Simulation summary

crystal & symmetry & system & theory & remark & result & expt. \\
\hline
cubic ZrNiCuAl (110) surface & F-43m, No. 216 & film thickness 4.3 Å & HSE12s & - & calculated direct band gap 0.395 eV & - \\
monoclinic ordered Cs0.5Rb0.5SbS2 (100) surface & C2, No. 5 & film thickness 7.9 Å & r2SCAN & - & CBM depth below vacuum 1.85 eV & - \\
Fe6AlGa & Amm2 & - & r2SCAN & - & net magnetization 1.77 μB per atom & - \\
cubic TiTaMoRh & F-43m, No. 216 & - & PET-OMAD-S (machine-learned potential) & - & frequency of the lowest Γ-point optical mode (negative values denote imaginary frequencies) 158.3 cm-1 & - \\
rhombohedral Ti2GaC & R3m, No. 160 & N-for-C substitution, 1/7 substitution & HSE06 & - & density of states N(E) averaged over approximately EF ± 0.4 eV 0.271 states/eV per atom & - \\
triclinic CuAl7 & P1, No. 1 & neutral Cu monovacancy, 32-atom host supercell & LDA & - & density of states N(E) averaged over approximately EF ± 0.4 eV 0.361 states/eV per atom & - \\
monoclinic Cs2Sr2STe2 & C2/m, No. 12 & - & LDA & doubtful: it includes the strain energy of another functional's geometry & formation enthalpy -1.43 eV per atom & - \\
hexagonal YH3O3 (0001) surface & - & film thickness 5.2 Å & HSE12s & - & IP 6.85 eV & - \\
Pd2In3 & P-3m1 & - & BEEF-vdW & - & density of states N(E) averaged over approximately EF ± 0.4 eV 0.283 states/eV per atom & - \\
monoclinic ordered CdSnP0.5As1.5 & C2, No. 5 & - & PBEsol & - & bulk modulus B 57 GPa & - \\
Na2ZnSiSe4 & I-4 & (100) surface, 13.3 Å film & PBEsol & - & CBM depth below vacuum 3.53 eV & - \\
trigonal SbTeBr & P3m1, No. 156 & two-dimensional crystal, thickness 1 layer & HSE06+D3(BJ) & doubtful & IP 6.71 eV & - \\
Sc2N & - & (001) slab, ca. 7 Å thick, outermost scandium exchanged for gallium & PBEsol & - & density of states N(E) averaged over approximately EF ± 0.2 eV 0.373 states/eV per atom & - \\
L21 MnFe2Al & - & Ni-for-Mn substitution, 1/8 substitution & r2SCAN & not the ground state; doubtful & substitution energy -0.26 eV & - \\
BaAg2Bi2 & P-1 & Pb substituting for Ag (6-fold site), 1 in 12 & HISS & - & density of states N(E) averaged over approximately EF ± 0.4 eV 0.249 states/eV per atom & - \\
3C-BaRuO3 & - & - & r2SCAN & - & density 7.293 g/cm³; mean distance to the closest neighbouring atom 2.179 Å; lattice constant a 4.025 Å; average distance from Ba to its 5 nearest neighbors 2.846 Å & a = 4.006 Å (powder X-ray diffraction) \\
MoSi2 & Pnma & (001) surface, 4.2 Å film & HSE06 & - & calculated band-gap energy 0.00 eV & - \\
orthorhombic Ti6MoCo5 (010) surface & Cmmm, No. 65 & film thickness 18.8 Å & r2SCAN & - & calculated band-gap energy 0.00 eV & - \\
trigonal SrYPt2P2 & P-3m1, No. 164 & neutral B interstitial, 24-atom supercell, elemental reference states & HSE06 & doubtful: it includes the strain energy of another functional's geometry & E_form 2.02 eV & - \\
NaLiCuF6 & P312 & (11-20) surface, 10.1 Å film & r2SCAN & - & work function φ 7.98 eV & - \\
monoclinic NpSeO5 & P2_1/m, No. 11 & two-dimensional crystal, thickness 1 layer & HISS & - & largest on-site spin moment 0.823 μ_B & - \\
orthorhombic Pd4Ni2Ge2Si & Amm2, No. 38 & - & PET-OMat-S (machine-learned potential) & - & frequency of the lowest Γ-point optical mode (negative values denote imaginary frequencies) 87.58 cm-1 & - \\
cubic Ti6CSb2 (111) surface & Fm-3m, No. 225 & film thickness 4.8 Å & HSE06 & doubtful & CBM depth below vacuum 3.94 eV & - \\
BaPtAuBiSb & P21/m & (010) surface, 7.2 Å film & HSE06 & - & calculated band-gap energy 0.00 eV & - \\